At the r2SCAN level, Fe2NbIn (space group P4/mmm) shows a volume of 15 Å³/atom.

At the r²SCAN+U level, Ca3Mn2Si4O14 (space group C2/c, monoclinic) shows a mean field temperature of 119 K and a Curie Weiss temperature of 118 K.

At the r2SCAN level, TcRh6Sn (space group P4/mmm, tetragonal) shows a states at the Fermi level per eV per atom of its element (Tc 4d) of 1.18, a states at the Fermi level per eV per atom of its element (Rh 4d) of 0.59, a states at the Fermi level per eV per atom of its element (Sn 5s) of 0.015 and a states at the Fermi level per eV per atom of its element (Sn 5p) of 0.15.

According to r2SCAN, Hf3Mn8Ga (space group P3m1) has a volume of 15 Å³/atom.

At the r2SCAN level, SrB2C2 (space group I4/mcm) shows a bulk over shear modulus of 1.37, a longitudinal sound speed of 8.44 km/s, a transverse sound speed of 5.13 km/s, a mean sound speed of 5.67 km/s, a Debye temperature of 740 K and a minimum lattice thermal conductivity of 2.0 W/(m K).

At the r2SCAN level, Sr2Au (space group Pnma) shows a states at Fermi level with spin-orbit coupling of 0.78 per eV per atom.

According to r²SCAN+rVV10, the 99Ru Mössbauer spectrum of Ce4RuAt5 (space group C2/m, monoclinic) has an isomer shift against Ru metal (Ru) of 0.57 mm/s, a quadrupole coupling (Ru) of 1.10 mm/s, a field gradient Vzz (Ru) of 14.2 ×10²¹ V/m² and a field gradient's asymmetry (Ru) of 0.31.

According to r2SCAN, Pt5Ga3 (space group Cmmm) has a colour CIELAB (L*) of 77, a colour CIELAB (a*) of 0.00, a colour CIELAB (b*) of -5 and a colour CIELAB (C*) of 5.

According to HSE06, SbP5O14 (space group Pnma, orthorhombic) has a theoretical band gap of 6.3 eV.

At the r²SCAN+rVV10 level, AsSBr (space group P21/c) shows a volume of 26 Å³/atom.

According to r2SCAN, TiRuC (space group P-62m, hexagonal) has a mean Bader charge (Ti) of 1.57 e, a mean Bader charge (Ru) of -0.22 e and a mean Bader charge (C) of -1.36 e.

According to r²SCAN+rVV10, C12H16N4NiO4S (space group C2/c, monoclinic) has a mean spins with what they induce (Ni) of 2 μB.

According to r²SCAN+rVV10, CeHg2I8 (space group C2/m, monoclinic) has an energy above hull of 78 meV/atom, a cohesive energy of 2.29 eV/atom, a density of 5.64 g/cm³ and a formation energy with spin-orbit coupling of -0.710 eV/atom.

According to r²SCAN+rVV10, C10H21NO7Zn (space group P-1, triclinic) has an electron density of states mass of 8.7 m_e, an effective density of conduction states at 300 K of 6.4e+20 per cm³, a distance to the next conduction band of 0.04 eV, a hole mass of 13 m_e, a hole density of states mass of 9.5 m_e and an effective density of valence states at 300 K of 7.3e+20 per cm³.

According to r2SCAN, Y6ZnIn2 (space group P-62m, hexagonal) has a plasma frequency of 2.99 eV, a rms Fermi velocity of 4.12 ×10⁵ m/s, a resistivity times mean free path of 23.9 ×10⁻¹⁶ Ω m², a lowest plasma frequency of 1.26 eV, a highest plasma frequency of 4.87 eV and a resistivity times mean free path along best axis of 9.37 ×10⁻¹⁶ Ω m².

At the r²SCAN with spin–orbit coupling level, RbHIF7 (space group P-1) shows a valence spin splitting of 0.00 meV, a valence spin splitting coefficient α of 0.00 eV Å, a conduction spin splitting of 0.00 meV and a conduction spin splitting coefficient α of 0.00 eV Å.

According to r2SCAN, Cr4SnSe8 (space group F-43m) has a net moment of 0.9 μB/atom.

At the r2SCAN level, Au3In3Sb (space group R-3, rhombohedral) shows an interband ε2 (3 eV) of 7.7 and an interband ε2 (5 eV) of 3.4.

At the r2SCAN level, BaAgIn2Pb (space group I4mm) shows a plasma frequency of 3.65 eV, a rms Fermi velocity of 7.36 ×10⁵ m/s, a resistivity times mean free path of 30.9 ×10⁻¹⁶ Ω m², a lowest plasma frequency of 1.91 eV, a highest plasma frequency of 4.26 eV and a resistivity times mean free path along best axis of 23.4 ×10⁻¹⁶ Ω m².

According to r2SCAN, Cs2PtTeO6 (space group P-3m1, trigonal) has a distance to the next valence band of 0.00 eV.

At the r2SCAN level, Ca4Ag3In (space group R-3m) shows a wavelength (dip in reflectance) of 530 nm and a reflectance (dip in reflectance) of 38 %.

At the r²SCAN+U level, BaCoPuO6 (space group P-31c, trigonal) shows a mean electron mass of 9.90 m_e.

According to r²SCAN+rVV10, Tl2(OH)Cl (space group P2_1/m, monoclinic) has a hole mass (along a) of 1.5 m_e, a hole mass (along b) of 2.3 m_e and a hole mass (normal to the ab plane) of 2.3 m_e.

According to r2SCAN, ordered Zr0.5Ti0.5Pt3 (space group P6_3/mmc, hexagonal) has a permittivity at 633 nm (ε1) of 23 and a permittivity at 633 nm (ε2) of 35.

At the r²SCAN with spin–orbit coupling level, C5H11N13O7 (space group P-1, triclinic) shows a valence spin splitting of 0.00 meV, a valence spin splitting coefficient α of 0.00 eV Å, a conduction spin splitting of 0.00 meV and a conduction spin splitting coefficient α of 0.00 eV Å.

At the r2SCAN level, La3Mn2Sn7 (space group Cmmm, orthorhombic) shows a nearest neighbours (Mn–Sn) of 2.63 Å and a nearest neighbours (La–Sn) of 3.35 Å.

According to r²SCAN+rVV10, Tl6TaCl12 (space group R-3) has a plasma frequency of 0.95 eV, a rms Fermi velocity of 1.26 ×10⁵ m/s, a resistivity times mean free path of 74.5 ×10⁻¹⁶ Ω m², a lowest plasma frequency of 0.22 eV, a highest plasma frequency of 1.15 eV and a resistivity times mean free path along best axis of 50.9 ×10⁻¹⁶ Ω m².

Experimentally, BaCu4TiO(PO4)4 (P4212) has a volume of 12.16 Å³/atom (294 K, diffraction). At the r²SCAN+U level, BaCu4TiO(PO4)4 (space group P4/nmm, tetragonal) shows a volume of 12 Å³/atom.

At the r2SCAN level, Sr2Pd3CuSi4 (space group P-4m2, tetragonal) shows a reflectance (450 nm) of 48 %, a reflectance (550 nm) of 65 %, a reflectance (633 nm) of 71 % and a reflectance (650 nm) of 72 %.

According to r2SCAN, MgCo2Al3 (space group P4/mmm, tetragonal) has a volume of 14 Å³/atom.

At the r2SCAN level, RhZn3 (space group I4/mmm, tetragonal) shows a mean interband ε2 from 800 to 2500 nm of 27.

At the r2SCAN level, BiScOsO6 (space group P-31c) shows a volume of 13 Å³/atom.